PbHgSeTe [R3m]; MACE-MPA-0+D3(BJ) (machine-learned potential); ΔE_f: -0.07 eV atom⁻¹
rocksalt KF, +0.8% biaxial strain in the (001) plane; r²SCAN (remark: without LO-TO splitting); highest Γ-point phonon frequency: 204 cm⁻¹ [expt.: unstrained KF (Fm-3m): highest zone-centre phonon = 185.8 cm⁻¹]